First-principles data

monoclinic GaAlSb₂O₈ in P2, +1% (001) biaxial strain | DD-r²SCANH | computed direct band gap 4.809 eV
C16 NiZr₂ in I4/mcm | HSE06 | volume per atom 18.3 Å³ per atom; vs lab value: volume 18.47 Å³/atom (diffraction)
tetragonal PdCo in P4/mmm | LDA (remark: not the ground state) | magnetic moment per atom 0.00 μ_B/atom; vs lab value: PdCo (alloy, Fm-3m): saturation moment per atom 1.165 μB (magnetic induction)
β-NbH | r2SCAN | formation energy per atom -0.28 eV atom⁻¹
wurtzite GaP in P6₃mc, [112̄0] axis strained uniaxially by -0.8% | DD-RSH-CAM | computed direct band gap 2.230 eV; vs lab value: GaP (P63mc): band gap 2.19 eV (nanostructure, film, 10 K, photoluminescence excitation)
monoclinic CrV₃Zr₄Ge₄ in C2/m, pressure: 15 GPa | r²SCAN+rVV10 | N(E) within ~0.4 eV of E_F 0.421 states/eV per atom
tetragonal Au₂MgCa in P4/mmm, +1.2% shear deformation between [100] and [001] | r2SCAN | N(E) within ~0.2 eV of E_F 0.384 states/eV per atom | average Fermi velocity 8.644 10⁵ m/s | energy relative to the unstrained structure 0.240 meV/atom | stress in shear 0.316 GPa
CdAlGeN3 in P21 | HSE06 | highest Γ-point phonon frequency of the simulation cell 828.2 cm-1